DFT results

Fe2Ir4Cu3 (space group C2/m)
functional: PET-OMat-S (machine-learned potential)
wavenumber of the lowest-lying optical phonon at the Brillouin zone centre (negative if imaginary): 81.96 cm⁻¹

NpIr2Si2 (space group P4/nmm), +2.25% uniaxial strain along [001]
functional: DFT-r2SCAN
remark: not the ground state
calculated bandgap energy: 0.00 eV

CSe2 (space group Cmce), at 3 GPa
functional: DFT (LDA)
hole eff. mass (directional harmonic avg.): 0.421 m₀

C6Cl2N4S2 (space group P21/c), at 6 GPa
functional: rVV10
volume: 12.6 Å³ per atom
measured: C6Cl2N4S2 (P21/c) at ambient pressure: volume 15.53 Å³/atom (293 K, diffraction)

HfH2Se2 (space group C2/m)
functional: DFT-r2SCAN
calculated bandgap energy: 0.91 eV

Ta2Mo8AlNi (space group P-1)
functional: N12
DOS within ~0.4 eV of EF: 0.915 states/eV per atom

MgLi2SiS4 (space group I-42m)
functional: DFT-r2SCAN
C33: 56.31 GPa
C44: 25.70 GPa
Hill-averaged Poisson ratio: 0.302
polycrystalline longitudinal elastic wave velocity vl: 6.106 km/s
polycrystalline transverse sound velocity: 3.253 km/s
elastic Debye temperature θD: 398.0 K

Zn2Fe3Ge (space group R-3m), spins parallel
functional: DFT (LDA)
magnetic moment per atom: 0.95 μB per atom

C2Cl3N (space group Cmc21), at 3 GPa
functional: N12-SX
calculated bandgap energy: 5.73 eV

TiPdNiAl (space group P-6m2), on the lattice of HfPdNiAl
functional: DFT-r2SCAN
DOS within ~0.2 eV of EF: 0.719 states/eV per atom

Al2CrTeO8 (space group Cmmm)
functional: DFT-r2SCAN
E_form: -2.33 eV atom⁻¹

SrMnTeO6 (space group P312)
functional: LDA+U
remark: doubtful
CBM effective mass: 0.76 m₀